DFT results

Within RPBE, CsCl-type IrAl is found to have a lattice constant a of 3.0313 Å. When it is measured, a = 2.987 Å.
rock salt-type Al0.83Sc0.17N:Lu (16.7% of cations) (cell and ions relaxed to zero stress, single Al32Sc8Lu8N48 SQS cell) was studied in PBEsol (remark: not checked against measurements), where its lattice constant a equals 4.267 Å.